Calculated properties

Compound  Space group  System  Functional  Remark  Result  lab value
TiGe  P4/nmm  -  PET-OMat-S (machine-learned potential)  -  volume 16.6 Å³/atom  -
MgMnGe2N4  Cm  -  MACE-MPA-0 (machine-learned potential)  not the ground state  formation energy -0.13 eV/atom  -
anatase-type zirconia  -  -  rev-vdW-DF2  -  volume 14.4 Å³/atom  ZrO2 (P21/c): volume = 11.72 Å³/atom (diffraction)
half-Heusler ErNiBi  -  -  LDA  -  density of states within about 0.2 eV of the Fermi level 5.771 states/eV per atom; mean Fermi velocity 0.320 10⁵ m/s; spin polarisation near the Fermi level -96.86 %; largest spin moment on one atom 2.660 μB  -
TaSbO5  Cmcm  -  PBEsol  -  hole mass (harmonic mean over directions) 2.425 m_e; shear modulus (Hill average) 77.26 GPa; Young's modulus (Hill average) 206.0 GPa; Poisson's ratio (Hill average) 0.333; longitudinal speed of sound in a polycrystal 6.849 km/s  -
413 MAX phase Ti4AlN3  -  (0001) in-plane biaxial strain of -0.8%  GFN1-xTB (tight binding)  -  volume 10.1 Å³/atom  unstrained Ti4AlN3 (P63/mmc): volume = 11.33 Å³/atom (diffraction)
SnCdO2  -  free-standing 2D crystal  r2SCAN  -  lowest optical phonon at the zone centre (negative if imaginary) 110.0 cm⁻¹  -
GaAl6NAs6  Cm  -  PBEsol  -  formation energy -0.45 eV/atom  -